- α-TiPt: r2SCAN meta-GGA theoretical density 13.04 g/cm³, decomposition energy ΔEd (compound minus competing phases) 7 meV/atom, N(EF) 0.75 per eV per atom
- Be2B3 (space group R-3m): DFT (PBE) volume per atom 7.2 Å³/atom
- K3SbO4 (space group I-42m): r2SCAN meta-GGA E_f -1.69 eV per atom
- WF3 (space group C2/m): HSE06+D3 E_f -2.04 eV per atom
- Sc2Rh5BeB2 (space group P4/mbm): r2SCAN meta-GGA net magnetization 0.00 μB/atom
- Mn2O(PO4) (space group C2/c): r2SCAN+U+rVV10 maximum spin polarization of the current over all directions 0.0 %, maximum altermagnetic spin splitting 0.00 eV, average altermagnetic spin splitting 0.000 eV, energy by which the lowest altermagnetic ordering is favored over its best non-AM competitor -0.4 meV per magnetic atom
- γ-MnO2 (space group C2/m), start: HSE06: G₀W₀@HSE06 G₀W₀(HSE06) fundamental gap 2.35 eV, minimum spin-conserving direct band gap (HSE06+G0W0) 2.61 eV, splitting between majority- and minority-spin conduction band edges in HSE06-based G0W0 0.23 eV, exchange splitting of the valence band maximum from G0W0 on top of HSE06 0.41 eV; vs observed: MnO2 (β, P42/mnm): band gap 0.26 eV
- Li2CaEu2F8 (space group I4/mmm): r2SCAN meta-GGA (remark: the magnetic order is undecided) net magnetization 1.08 μB/atom
- GaVO2F2 (space group I4_1md): the learned potential PET-OMATPES, at its own relaxed structure and not DFT's MLIP-relaxed volume 10.75 Å³/atom, ΔEf (MLIP-only relaxation) -2.582 eV per atom, energy above hull (E_hull) from relaxation with only a machine learning interatomic potential 91 meV/atom
- CaRu2B2 (space group Fddd): r2SCAN meta-GGA E_f -0.40 eV per atom
- Li2CrVO4 (space group P4_122): r2SCAN meta-GGA net magnetization 0.12 μB/atom
- MoAs2 (space group C2/m): r2SCAN meta-GGA volume per atom 17.0 Å³/atom; vs observed: MoAs2 (C2): volume 16.77 Å³/atom (diffraction)
- RbSrOsO4 (space group P4/nmm): r2SCAN meta-GGA maximum magnetic moment on an individual atom 1.05 μB, Js 0.00 T, ferromagnetic stabilization energy relative to the lowest competing magnetic order -159.9 meV per magnetic atom
- Na2SiO3 (space group Cmc21): HSE06 hybrid DFT calculated E_gap 5.81 eV
- LuNiP (space group P63/mmc): r2SCAN meta-GGA theoretical density 9.23 g/cm³, decomposition energy ΔEd (compound minus competing phases) -73 meV/atom, E_coh per atom 5.41 eV per atom, N(EF) 0.38 per eV per atom
- Bi2Ti2O5Se2 (space group I4/mmm): HSE06 hybrid DFT calculated E_gap 1.67 eV
- NiRh3Be3 (space group R-3): r2SCAN meta-GGA calculated E_gap 0.00 eV
- Sc3RhC4 (space group C2/m): DFT (PBE) E_f -0.51 eV per atom
- τ-Ti3Co20B6: r2SCAN meta-GGA volume per atom 9.9 Å³/atom
- Pu2O2S (space group P-3m1): r2SCAN meta-GGA E_f -3.12 eV per atom
- Fe2VS4 (space group P-1): r2SCAN meta-GGA volume per atom 16.6 Å³/atom
- UPdSn (space group P63mc): r2SCAN meta-GGA maximum magnetic moment on an individual atom 2.27 μB, Js 0.00 T, Fermi-level spin polarization magnitude 0.0 %, ferromagnetic stabilization energy relative to the lowest competing magnetic order -52 meV per magnetic atom; vs observed: ordered moment 2 μB (antiferromagnetic phase, for U)
- TiV2Co3Sb3 (space group Imm2): DFT (PBE) maximum magnetic moment on an individual atom 1.09 μB, Js 0.16 T, Fermi-level spin polarization magnitude 99 %, ferromagnetic stabilization energy relative to the lowest competing magnetic order 35 meV per magnetic atom
- emplectite (BiCuS2): r2SCAN+D3 E_f -0.36 eV per atom; vs observed: formation enthalpy -138.2 kJ/mol (298 K, EMF)
- MnCoAs (space group Pnma): r2SCAN meta-GGA E_f -0.29 eV per atom
- YAsS (space group Pnma): r2SCAN meta-GGA E_f -1.79 eV per atom
- BaAgO2 (space group P4/mmm): r2SCAN meta-GGA mass of O2 liberated in step 1 per unit mass of starting material 2.9 %
- Mn2ZnGe (space group I4/mmm): r2SCAN meta-GGA maximum magnetic moment on an individual atom 3.51 μB, Js 0.00 T, Fermi-level spin polarization magnitude 0.0 %, ferromagnetic stabilization energy relative to the lowest competing magnetic order -87.4 meV per magnetic atom
- NaZn4Sb3 (space group P6_3/mmc): r2SCAN+rVV10 theoretical density 5.56 g/cm³, decomposition energy ΔEd (compound minus competing phases) 18 meV/atom, E_coh per atom 2.19 eV per atom, N(EF) 0.04 per eV per atom
- Na2Mg3Cl8 (space group R-3m): r2SCAN meta-GGA theoretical density 2.19 g/cm³, decomposition energy ΔEd (compound minus competing phases) 1 meV/atom, E_coh per atom 3.50 eV per atom
- Li4Sn (space group R-3m): r2SCAN meta-GGA E_f -0.38 eV per atom
- LiCuBe4 (space group P63mc): r2SCAN meta-GGA E_f -0.05 eV per atom